| Crystal | Space group | System | Theory | Remark | Result | measured |
|---|---|---|---|---|---|---|
| Pb₂SbAs₃O₁₂ | P312, #149 | - | r²SCAN | - | average electron effective mass 0.40 m₀ | - |
| ZrV₂H₄ (zirconium vanadium hydride) | I4₁/a, #88 | - | optB86b-vdW | - | formation energy from the elements -0.4 eV/atom | - |
| SiGe | P3m1 | neutral Ge-on-Si antisite (next to 1 Ge and 3 Si), 24-atom cell, Ge-rich | PBE | doubtful | formation energy 0.1 eV | - |
| Ta3TiSi8 | C222 | neutral H interstitial, 24-atom cell, from the pure elements | LAK | doubtful: it includes the strain energy of another functional's geometry | formation energy 1.2 eV | - |
| GaInSeTe | R3m, #160 | nanosheet, 2 layers | r2SCAN+D3(BJ) | doubtful | valence band maximum below the vacuum level 5.9 eV | - |
| ordered Ge₀.₅Si₂.₅N₄ | Pm, #6 | oxygen-for-nitrogen substitution (O_N) (site 6 of 8), 1 in 16 | GFN1-xTB (tight binding) | doubtful | calculated largest spacing between adjacent energy levels near the Fermi level 2.052 eV | - |
| ZrSnS₄ (zirconium tin sulfide) | P2/m, #10 | - | PBE+D3(BJ) | doubtful | arithmetic mean of the Voigt and Reuss shear moduli 20.55 GPa; Young's modulus (Voigt–Reuss–Hill average) 51.58 GPa; ν_H 0.255 | - |
| FeCo₂Si₆ (iron cobalt silicide) | P-3m1, #164 | - | PET-OMat-S (machine-learned potential) | - | lowest ω_opt(Γ) (< 0 if imaginary) 100.8 1/cm | - |
| alpha-quartz germanium dioxide | - | (0001) slab, 9.6 Å film | r2SCAN+rVV10 | - | valence band maximum below the vacuum level 8.7 eV | - |
| CdGa₂S₄ (cadmium thiogallate) | C2, #5 | - | r²SCAN | - | directional harmonic mean hole mass ⟨1/m_h*⟩⁻¹ 0.535 m₀ | CdGa2S4 (I-4): hole mass = 0.59 m_e (single crystal, 10 K, analysis of measured exciton spectra) |
| ordered K₀.₅Na₀.₅Au | P4/mmm, #123 | (1 1 0) slab, 5.3 Å film | PET-OMAD-S (machine-learned potential) | - | E_surf 0.2 J m-2 | - |
| TiSiO4 | Cmmm | F substituting for O (next to 1 Si and 2 Ti), 25% F | PBEsol | doubtful | change in cell volume per atom 5.219 % | - |
| BiAgCs₂I₄Br₂ | I4/mmm, #139 | - | HSE06@PBE | - | calculated E_g 1.5 eV | - |
| CrB-type nickel monoboride | - | (1 0 0) slab, 5.8 Å film | BLYP | doubtful: it includes the strain energy of another functional's geometry | E_surf 1.6 J m-2 | - |
| GeCr2SiSe6 | R3 | sheet, 1 layer | rVV10 | - | cleavage energy E_cl 0.4 J m-2 | - |
| ordered Mg₀.₅Zn₀.₅O | R-3m, #166 | (11-20) slab, 4.5 Å film | PBE | doubtful: it includes the strain energy of another functional's geometry | E_surf 1.9 J m-2 | - |
| Pb2SeTe | Pmc21 | (110) surface, 9.5 Å film | PBE | - | electron affinity 4.0 eV | - |
| GeSi₄C | P3m1, #156 | - | PET-OMAD-S (machine-learned potential) | - | formation energy from the elements 0.3 eV/atom | - |
| MnFe₅ intermetallic | P2/m, #10 | (1 0 0) slab, 9.6 Å film | LDA | doubtful | D(E) averaged from about 0.2 eV below to about 0.2 eV above E_F 1.261 states/eV per atom; spin polarization P close to the Fermi level 7.98 %; largest on-site spin moment 2.496 Bohr magnetons | - |
| ordered Sn₀.₅Ge₀.₅Se₂ | C2/m, #12 | nanosheet, 1 layer | PBE+D3(BJ) | - | cleavage energy E_cl 0.4 J m-2 | - |
| Ir₂PtCu₂Al₃ intermetallic | Cmm2, #35 | manganese-for-platinum substitution (Mn_Pt), 1 in 4 | PBE | - | substitution energy 0.4 eV | - |
| β-germanium nitride | P6₃/m, #176 | (0001) slab, 7.7 Å film | r²SCAN | - | electron affinity 5.0 eV | - |
| ordered Si₀.₅Ge₀.₁Sn₀.₄ | R3m, #160 | phosphorus-for-silicon substitution (P_Si) (site 4 of 5), 20% P | PBE | doubtful | D(E) averaged from about 0.4 eV below to about 0.4 eV above E_F 0.215 states/eV per atom | - |
| Mg3H2Cl4 | - | (100) film, about 7 Å thick (on the ordered crystal's own axes), with I for the outermost Cl | HSE06@PBE | - | valence band maximum below the vacuum level 6.2 eV | - |
| CdCl₂ (cadmium chloride) | - | sulfur-for-chlorine substitution (S_Cl) in a sheet, 1 in 24 | r²SCAN | doubtful | valence band maximum below the vacuum level 7.8 eV | - |
| GaAlSb2 | R3m | (11-20) surface, 6.6 Å film | RPBE | doubtful: it includes the strain energy of another functional's geometry | E_surf 0.4 J m-2 | - |
| AlB2-type ZrB2 | P6/mmm | - | r²SCAN | - | D(E) averaged from about 0.4 eV below to about 0.4 eV above E_F 0.089 states/eV per atom | - |
| Ga₂Ag₂SeS₃ | C2, #5 | - | PBEsol | - | volume 22 Å^3/atom | - |
| ordered KBr₀.₅Cl₀.₅ | P4/mmm, #123 | - | r²SCAN | - | volume 34 Å^3/atom | - |
| WSTe | P-6m2, #187 | neutral sulfur vacancy defect (Vac_S), 24-atom cell, from the pure elements | PBE+D3(BJ) | - | formation energy 4.0 eV | - |
| In2SSe2 | - | Pb substituting for In (next to 1 S and 3 Se) in a sheet, 12.5% Pb | vdW-DF-cx | doubtful: the moment doesn't fit the electron count, so bands are partly filled on this k-mesh | calculated energy gap between occupied and unoccupied states 0.000 eV | - |
| C49-titanium disilicide | - | (0 0 1) slab, 7.1 Å film | LDA | doubtful: it includes the strain energy of another functional's geometry | E_surf 2.0 J m-2 | - |